At the DFT-HSE06 level, AgCu2PSe4 (Pmn21, No. 31) shows a calculated lowest direct bandgap of 1.39 eV.
According to DFT-HSE06, NaAl3O6H2 (R-3m, No. 166) has a calculated lowest direct bandgap of 7.42 eV.
According to r2SCANh, cubic germanium monosulfide (Fm-3m, No. 225) has a calculated lowest direct bandgap of 0.08 eV, a calculated E_g^SOC of 0.05 eV, a volumetric mass density of 4.42 g/cm³ and a ΔE vs. competing phases of 207 meV/atom. Experiment gives GeS (Pnma) a smallest direct gap of 1.59 eV (single crystal, 295 K, photoreflectance) and a band gap of 1.6 eV. Experiment gives GeS (amorphous) a density of 3.31 g/cm³.
At the DFT-r2SCAN level, Ba2Re6S11 (R-3c, No. 167) shows a calculated lowest direct bandgap of 1.64 eV.
According to DFT-HSE06, SbAs9Cl26 (P1) has a calculated lowest direct bandgap of 2.22 eV.
According to DFT-HSE06, TlAgHg2As2Se6 (I-42m, No. 121) has a calculated lowest direct bandgap of 1.80 eV and a calculated E_g^SOC of 1.53 eV.
At the r2SCAN+U level, CsNiO2 (Cmce, No. 64) shows a calculated lowest direct bandgap of 1.61 eV and a calculated E_g^SOC of 1.56 eV.
According to DFT-HSE06, ordered CaDyTiTa0.5Nb0.5O4N2 (P1, No. 1) (remark: 4f levels left out) has a calculated lowest direct bandgap of 2.72 eV.
At the DFT-HSE06 level, Ca2Te7O16 (C2, No. 5) shows a calculated lowest direct bandgap of 4.20 eV, a calculated E_g^SOC of 4.14 eV, a volumetric mass density of 4.59 g/cm³ and a ΔE vs. competing phases of 70 meV/atom.
At the DFT-HSE06 level, HfZrTa2O9 (C2/m) shows a calculated lowest direct bandgap of 4.67 eV, a volumetric mass density of 7.00 g/cm³ and a ΔE vs. competing phases of 38 meV/atom.
At the DFT-HSE06 level, Ruddlesden-Popper strontium orthotitanate shows a calculated lowest direct bandgap of 3.71 eV.
At the DFT-HSE06 level, Li2AuTaTe4 (Pma2, No. 28) shows a calculated lowest direct bandgap of 2.00 eV.